ZnHfRuO6 in P2/c by r2SCAN => maximum magnetic moment on an individual atom 1.20 Bohr magnetons, volume magnetization μ0M 0.00 T, magnitude of the spin polarization at the Fermi level 0.00 %, ferromagnetic stabilization energy relative to the lowest competing magnetic order -43 meV per magnetic atom
Ni2HfO4 in P4/nmm by r2SCAN+U => ΔHf -2.1 eV atom⁻¹
MgSi3 in R-3m by r2SCAN => average volume per atom 19 Å^3/atom
HgAlSiSb3 in Pm by r2SCAN+rVV10 => ΔHf 0.0 eV atom⁻¹
CsMnIrH6 in P212121 by r2SCAN => magnetization M 0.0 μB per atom
Cs3ZnInSn3 in P21/m by r2SCAN => ΔHf -0.3 eV atom⁻¹
FeAl3O6 in P-6m2 by r2SCAN+rVV10 => ΔHf -2.8 eV atom⁻¹
Mg3NbO5 in P1 by r2SCAN => energy above the convex hull of competing phases 52 meV per atom, cohesive energy (E_coh) 5.75 eV atom⁻¹
Fe4Os3Ir9 in Pm-3n by r2SCAN => calculated band-gap energy 0.0 eV
BaV3NS4 in P21 by HSE06 (remark: the magnetic order is undecided) => maximum magnetic moment on an individual atom 1.59 Bohr magnetons, volume magnetization μ0M 0.00 T
LiAsN2(100) surface in I-42d by r2SCAN (remark: may be polar) => surface energy σ 1.7 J/m²
Na2TiO2S in Cmcm by r2SCAN+rVV10 => average volume per atom 16 Å^3/atom
Ho2Mn2Fe2Si2BC in C2/m by r2SCAN (remark: 4f moments left out) => magnetization M 0.0 μB per atom
Cu3FeRh4O9 in P-6m2 by r2SCAN+U => mass per unit volume 6.77 g/cm3, energy above the convex hull of competing phases 17 meV per atom
Zn3GaN3 in Pnma by r2SCAN => ΔHf -0.2 eV atom⁻¹
ZnGeO2 in R3m by r2SCAN => average volume per atom 13 Å^3/atom
MnB in Cmcm, (130) surface by r2SCAN => electron work function 4.4 eV
V2(SO4)3 in R-3 by r2SCAN+U => bulk elastic modulus 54 GPa
Sn3VO5 in P21/c by r2SCAN+U+rVV10 => average volume per atom 14 Å^3/atom
LaFeGeO5 in C2/c by r2SCAN => magnetization M 0.0 μB per atom
hawleyite (CdS) by r2SCAN => ΔHf -0.8 eV atom⁻¹; vs expt.: formation enthalpy -147.6 kJ/mol, or -0.7651 eV/atom (powder, 298 K, oxide melt drop solution calorimetry)
PtTaTe2 in P21/m by the learned potential PET-MAD, at its own relaxed structure and not DFT's => MLIP-relaxed volume 25.12 Å^3/atom, formation energy ΔEf with structures relaxed and evaluated by a machine-learned interatomic potential -0.415 eV atom⁻¹, ML-potential decomposition energy (negative if stable, all structures relaxed with the same potential) 113 meV per atom
Zn3O2Se in Cmc21 by r2SCAN+rVV10 => calculated band-gap energy 1.5 eV
Fe6CoGe in R-3m by r2SCAN => calculated band-gap energy 0.0 eV